Q: What does GGA-PBE give for WSiC₂ (space group #186) (uniaxial strain ∥ [0001]: -4.5%)?
A: The a is 3.145 Å, the lattice parameter c is 10.78 Å, the density ρ is 8.489 g/cm3, the average nearest-neighbor distance ⟨dNN⟩ is 1.925 Å, the shortest bond length from Si to its first coordination sphere is 1.885 Å and the distance from Si to its farthest first-shell neighbor is 1.901 Å.

Task: estimate the revPBE result for InGaO₃ (space group #8) (uniaxial strain ∥ [010]: +2%).
Answer: orientationally averaged effective hole mass (harmonic average) 1.971 m_0

Q: What does GGA-PBE give for CoAl3 (space group Pm-3m) (-1.5% uniaxial strain along [111])?
A: The DOS near EF (about ±0.2 eV) is 0.367 states/eV per atom, the E(ε) − E(0) is 1.841 meV/atom and the σ (uniaxial, tension positive) is -2.923 GPa.

Q: What does r2SCAN meta-GGA give for MgZn₂O₃ (space group #44) (at 10 GPa) (remark: doubtful)?
A: The orientationally averaged effective hole mass (harmonic average) is 0.814 m_0.

Q: What does GGA-PBEsol give for tetragonal ZrOS (space group #129) (uniaxial strain ∥ [110]: -2%)?
A: The a is 3.542 Å, the lattice parameter c is 6.367 Å, the density ρ is 5.793 g/cm3, the average nearest-neighbor distance ⟨dNN⟩ is 2.353 Å, the shortest bond length from O to its first coordination sphere is 2.170 Å and the distance from O to its farthest first-shell neighbor is 2.170 Å.
When unstrained ZrOS (cubic, P213) is measured, the density is 4.87 g/cm³.

Task: estimate the MACE-MPA-0 (machine-learned potential) result for BiAlO₃ (space group #74).
Answer: volume per atom 11 Å³/atom

Task: estimate the GGA-PBE result for Li₂FeCoP₂ (space group #115) (biaxially strained by -0.5% in the (001) plane) (remark: doubtful: the average over energy may be far from the value at the Fermi level itself, and can even change the other way).
Answer: DOS near EF (about ±0.2 eV) 0.235 states/eV per atom

Task: estimate the PET-OMAD-S (machine-learned potential) result for YInAlN₃ (space group #164) (P3̄m1-ordered, unlike-pair fraction 33%).
Answer: volume per atom 12 Å³/atom

Task: estimate the MACE-MPA-0 (machine-learned potential) result for CoPdNiSi₆ (space group #44) (under uniaxial strain of +1.6% in the [010] direction, other dimensions fixed).
Answer: E(ε) − E(0) 2.320 meV/atom and σ (uniaxial, tension positive) 3.225 GPa

Task: estimate the DFT-LDA result for Mo3CrN4 (space group C2/m).
Answer: magnetization M 0.0 Bohr magnetons per atom

Task: estimate the PET-OMat-S+D3(BJ) (machine-learned potential) result for AsSb3Se2Te4 (space group R3m).
Answer: volume per atom 29 Å³/atom

Q: What does GGA-PBEsol give for a sheet of Cr2IBr5 (remark: doubtful)?
A: The VBM depth below vacuum is 6.0 eV.

Q: What does PBE+D3 give for Sb2Se2Te (space group R-3m) (+1% biaxial strain in the (0001) plane) (remark: without LO-TO splitting)?
A: The highest Γ-point phonon frequency is 184 1/cm.

Task: estimate the GGA-PBE result for PbBi₂Te₄ (space group #119).
Answer: density ρ 7.258 g/cm3, average nearest-neighbor distance ⟨dNN⟩ 3.143 Å, a 6.380 Å, lattice parameter c 12.77 Å and Pb-site bond length averaged over the 6 nearest neighbours 3.215 Å
In experiments on PbBi2Te4 (trigonal, R-3m), the density is 7.92 g/cm³.

Q: What does RPBE give for AgLiCuS2 (space group I-4m2)?
A: The DOS near EF (about ±0.2 eV) is 0.562 states/eV per atom.

Q: What does vdW-DF2 give for trigonal Te (space group #154) (biaxially strained by -0.75% in the (0001) plane) (remark: doubtful: it relaxed to a cell whose proportions differ from the given one's by over 8%; without LO-TO splitting)?
A: The highest Γ-point phonon frequency is 118 1/cm.
As measured, unstrained Te (P3221) has a highest zone-centre phonon of 141 cm⁻¹ (Raman at room temperature).